Calculated properties

Calculations on geikielite (MgTiO₃) (R-3, No. 148) with DFT (r2SCAN) yield a bulk elastic modulus of 179 GPa. As measured, MgTiO3 (R-3) has a bulk modulus of 161 GPa (single crystal, high-pressure single-crystal X-ray diffraction).
Calculations on In4GaAlN6 (P3m1) (-1% uniaxial strain along [11-20]) with DFT-PBE yield an effective mass of electrons of 0.07 m_0.
With DFT-PBE, we obtain for TaMnCoAl (F-43m, No. 216) (remark: without LO-TO splitting) an ω_max(Γ) of 325 cm^-1.
Calculations on NaBaZrBiO₆ (P4₂/mmc, No. 131) with HSE06@PBE yield a computed E_gap of 2.8 eV.